Simulation summary

Compound & Space group & System & Functional & Result & experiment \\
\hline
N$_{6}$TiZr$_{5}$ & C2/m & - & r²SCAN & net magnetization 0.00 Bohr magnetons per atom & - \\
Dy$_{2}$O$_{2}$Pb & I4/mmm & (1 0 1)-oriented surface & r²SCAN & surface energy γ 0.93 J m-2 & - \\
HfFe6Ge6-type GdGe6Mn6(11-22) & - & - & r²SCAN & surface energy γ 1.42 J m-2 & - \\
chalcopyrite CuGaTe$_{2}$ & I-42d & - & r2SCAN+rVV10 & calculated density 6.00 g/cm³; E$_{hull}$ (compound itself excluded from the hull) -33 meV per atom; cohesive energy (E$_{coh}$) 3.36 eV/atom & density = 5.87 g/cm³ (chalcopyrite), cohesive energy = 3.239 eV per atom (heat of atomization) \\
BaCd(CO3)2 & R-3 & (01-12) surface & r²SCAN & surface energy γ 0.49 J m-2 & - \\
CaU2O6 & Immm & - & r²SCAN & calculated density 8.80 g/cm³; E$_{hull}$ (compound itself excluded from the hull) 12 meV per atom; cohesive energy (E$_{coh}$) 6.90 eV/atom & - \\
GeLa$_{2}$MgO$_{6}$ & P2$_{1}$/c & (1 0 0)-oriented surface & r²SCAN & surface energy γ 1.38 J m-2 & - \\
AlNi$_{3}$Y$_{4}$ & Pmm2 & - & r²SCAN & a* minus b* in the CIE L*a*b* colour space -0.8 & - \\
Ba2Cu2ZrS5 & C2/m & - & HSE06 & calculated minimum direct band gap 1.18 eV & - \\
Pt$_{4}$RbSn$_{12}$ & Im-3 & - & the bands' velocities (r2SCAN, with PBEsol's spin-orbit correction) & ω$_{p}$ (r2SCAN + SOC correction, if any) 2.66 eV & - \\
O$_{4}$SnV & Cmmm & - & HSE06 & calculated minimum direct band gap 2.92 eV & - \\
LiSbO3 & Pnna & - & HSE06 & net magnetization 0.00 Bohr magnetons per atom & - \\
rock-salt ZrC & Fm-3m & - & r²SCAN & width of the photon-energy interval showing hyperbolic behaviour 0.00 eV; CIE 1976 a,b chroma 5; color coordinate L* 72; a* (redness/greenness) 1; yellowness (b*) 4.7; smallest principal value of ħω_p 3.25 eV & - \\
BiO$_{2}$Y$_{2}$ & I4/mmm & - & r2SCAN+rVV10, from the optical spectrum & free-carrier plasma frequency ω$_{p}$ 4.85 eV & - \\
Ag$_{2}$Al$_{2}$S$_{3}$Te & C2 & (1 0 1)-oriented surface & r²SCAN & surface energy γ 0.49 J m-2 & - \\
MgCu$_{2}$SiTe$_{4}$ & #121 & - & r²SCAN & r2SCAN phonon thermal conductivity κ$_{ph}$ in the direction of best heat conduction at 300 K 6.61 W/(m K) & - \\
ScSi & Pnma & (110) surface & r²SCAN & surface energy γ 1.45 J m-2 & - \\
BaCu$_{2}$Ga & R-3m & - & r²SCAN & bulk elastic modulus 56 GPa & - \\
CaNb$_{2}$O$_{4}$ & Pbcn & - & r²SCAN & V/N 12.6 Å³ per atom & CaNb2O4 (Pbcm): volume = 12.55 Å³/atom (diffraction) \\
chalcopyrite CuGaS$_{2}$ & - & - & r2SCAN with independent particles and HSE06's gap, where absorption reaches 1 per μm & threshold energy hν for an absorption coefficient of 1 per micron 2.26 eV & - \\
Cd$_{4}$HgS$_{5}$ & R3m & - & derived from AMSET without the carriers' screening of phonons (r2SCAN's bands fitted to HSE06's, with spin-orbit coupling), and from the phonons' Boltzmann equation (r2SCAN+rVV10) & peak p-type ZT at 600 K with the lattice thermal conductivity scaled from 300 K 0.301 & - \\
Sb$_{2}$Sn$_{2}$Te$_{5}$ & P-3m1 & (0001)-oriented surface & r²SCAN & surface energy γ 0.04 J m-2 & - \\
BaInPd$_{2}$Sn & P4/nmm & temperature: 300 & PET-MAD, anharmonic (SCPH), on a structure that the potential relaxed and DFT didn't & static frequency of the softest supercell mode at 300 K from SCPH with an MLIP 12 1/cm; static-limit frequency of the lowest-lying mode that doubles the unit cell, from SCPH at 300 K with a machine-learned force field 12 1/cm; anharmonicity measure σ including zero-point motion at 300 K from SCPH with a machine-learned potential 0.32; F$_{vib}$(300 K, SCPH, MLIP) -64.3 meV per atom; onset temperature of phonon stability (SCPH, ML potential) 70 K; MLIP-based SCPH anharmonicity σ at T = 300 K excluding zero-point fluctuations 0.31 & - \\
Ag$_{2}$InTi & Fm-3m & - & r²SCAN & shear modulus 24 GPa; modulus of elasticity in tension 67 GPa & - \\